Mg<sub>2</sub>AsN<sub>3</sub> (Cmc2<sub>1</sub>, #36) / DFT-r2SCAN / electron effective mass 0.30 m0
iron(II) dithionate (P-1, #2) / r2SCAN+U (remark: without scattering by spins) / a-axis lattice thermal conductivity κ<sub>lat</sub> at 300 K (r2SCAN+U, phonon BTE) 2.56 W/m-K / lattice thermal conductivity along the b axis at 300 K (BTE, r2SCAN+U) 1.89 W/m-K / r²SCAN+U Boltzmann transport lattice thermal conductivity κ<sub>lat</sub> along [001] at 300 K 1.84 W/m-K / largest principal value of the r2SCAN+U BTE lattice thermal conductivity tensor at 300 K 2.61 W/m-K / κ<sub>l</sub>,avg (300 K, isotopically pure, BTE, r²SCAN+U) 2.08 W/m-K
In (I4/mmm) / DFT-PBEsol / modulus of rigidity 9 GPa / Young's modulus 24 GPa; vs experimental value: shear modulus 3.68 GPa (A6), Young's modulus 10.7 GPa (tetragonal)
SrNi<sub>2</sub>As<sub>2</sub>O<sub>8</sub> (R-3, #148) / r2SCAN+U / modulus of rigidity 46 GPa / Young's modulus 113 GPa
In<sub>4</sub>Ca (C2/m, #12) / r2SCAN+rVV10 / ħω_p,a 2.90 eV / plasma frequency along the b axis 3.95 eV / ω<sub>p</sub>,c 3.61 eV / free-carrier plasma frequency along the direction where it is highest 3.95 eV
Ho2W2C3 (C2/m) / DFT-r2SCAN / enthalpy of formation -0.5 eV atom⁻¹
epsilon-InSe (P-6m2) / DFT-HSE06 / calculated minimum direct energy gap 1.15 eV; vs experimental value: band gap 1.31 eV (4 K, near-band-edge photoluminescence peak)
ordered Ga<sub>0.5</sub>Al<sub>0.5</sub>Sb (P-4m2, #115) / DD-RSH-CAM with spin-orbit coupling / calculated difference between the lowest direct and fundamental band gaps (E<sub>dir</sub> − E<sub>g</sub>) in DD-RSH-CAM 0.17 eV
cubic MoBaO<sub>3</sub>, wavelength: 633, thickness: 10 / DFT-PBEsol / difference in reflectivity between polarization directions at a wavelength of 633 nm 0 points / CIELAB a* − b* -39.3
Tl2Se (P31m) / MPB, on r2SCAN with the gap of HSE06 / minimum center-to-center spacing of two waveguides at a wavelength of 1310 nm 681 nm
wurtzite-stannite CdCu<sub>2</sub>SiS<sub>4</sub> / DD-RSH-CAM with spin-orbit coupling / calculated difference between the lowest direct and fundamental band gaps (E<sub>dir</sub> − E<sub>g</sub>) in DD-RSH-CAM 0.00 eV
Sb<sub>2</sub>O<sub>9</sub>S<sub>2</sub> (P4<sub>1</sub>2<sub>1</sub>2, #92) / DFT-HSE06 / calculated energy gap 5.7 eV
AsPO<sub>5</sub> (P2<sub>1</sub>2<sub>1</sub>2<sub>1</sub>, #19) / AMSET (on r2SCAN's bands) / electron mobility (μ<sub>e</sub>) in the PD 80.0 cm2/V·s / μ<sub>h</sub> (photodiode) 3.6 cm2/V·s
ZnLiKO<sub>2</sub> (C2/m, #12) / DFT-HSE06 / net spin moment 0.0 Bohr magnetons per atom
FeNi<sub>2</sub>SbO<sub>6</sub> (R3, #146) / r2SCAN+U (remark: without scattering by spins) / a-axis lattice thermal conductivity κ<sub>lat</sub> at 300 K (r2SCAN+U, phonon BTE) 13.71 W/m-K / lattice thermal conductivity along the b axis at 300 K (BTE, r2SCAN+U) 13.71 W/m-K / r²SCAN+U Boltzmann transport lattice thermal conductivity κ<sub>lat</sub> along [001] at 300 K 14.15 W/m-K / largest principal value of the r2SCAN+U BTE lattice thermal conductivity tensor at 300 K 14.15 W/m-K / κ<sub>l</sub>,avg (300 K, isotopically pure, BTE, r²SCAN+U) 13.99 W/m-K
calcium carbide (I4/mmm, #139) / DFT-r2SCAN / enthalpy of formation -0.1 eV atom⁻¹; vs experimental value: formation enthalpy -59.8 kJ/mol (C11, 298 K)
La3Sc2Ga3O12 (Ia-3d) / an independent-particle absorption spectrum (r2SCAN, shifted to HSE06's gap) / E(α = 1 μm⁻¹) 5.08 eV / long-wavelength birefringence in the independent-particle approximation 0.000 / polarization anisotropy of the absorption onset 0.00 eV / static refractive index in the independent-particle approximation 1.93 / IPA optical dielectric constant 3.74 / optical absorption coefficient α at 589 nm 0.00 per μm
Y6TeO12 (R-3), temperature: 300 / Boltzmann equation in r2SCAN / orientationally averaged κ<sub>lat</sub> at 300 K from r2SCAN 6.42 W/m-K / minimum over directions of the lattice thermal conductivity κ<sub>l</sub> at 300 K from r2SCAN Boltzmann transport 5.83 W/m-K / κ<sub>ph</sub> anisotropy ratio (max/min, 300 K, r2SCAN-BTE) 1.31 / mean relative spectral width of the phonon modes at 300 K from Boltzmann transport theory at the r²SCAN level 1.65 % / relative coherence contribution to the lattice thermal conductivity at 300 K (BTE, r2SCAN) 6.59 %
CrCaRaF<sub>7</sub> (P2<sub>1</sub>/c, #14) / r2SCAN+U (remark: the magnetic order is undecided) / largest local moment 2.39 Bohr magnetons / μ<sub>0M</sub> 0.24 T / energy of the lowest non-ferromagnetic order relative to the ferromagnetic state 0.0 meV per magnetic atom
beta-zinc tetraborate / DFT-r2SCAN / lattice thermal conductivity along the a axis at 300 K from the Boltzmann transport equation with r2SCAN 20.88 W/m-K / κ<sub>ph</sub>(300 K) parallel to b from the Peierls–Boltzmann equation at the r²SCAN level 25.17 W/m-K / c-axis lattice thermal conductivity at 300 K from the Boltzmann transport equation with r2SCAN 24.73 W/m-K / κ-weighted median phonon MFP (r2SCAN, BTE, 300 K) 134.4 nm / average LTC at 300 K excluding isotope scattering, from r2SCAN Boltzmann transport calculations 24.31 W/m-K / four-phonon (4ph) share of scattering among the phonons responsible for heat transport at 300 K from the Peierls–Boltzmann equation in r2SCAN 4.0 %
nickel tellurite (Pnma, #62), gap: HSE06, wavelength: 241, period: 100, width: 30, height: 150 / r2SCAN+U with the gap of HSE06, with independent particles / refractive index n of the film at 241 nm 3.04 / imaginary part of the film's refractive index at 241 nm 0.47
ZnCa<sub>3</sub>O<sub>4</sub> (P6<sub>3</sub>mc, #186) / DFT-HSE06 / calculated energy gap 3.7 eV
Al<sub>7</sub>Cu<sub>2</sub>Ir (P4/mnc, #128) / DFT-r2SCAN / bulk modulus B 131 GPa
Y2FeGaO6 (P21/c), (10-1) surface / r2SCAN+U / surface energy 1.5 J m⁻²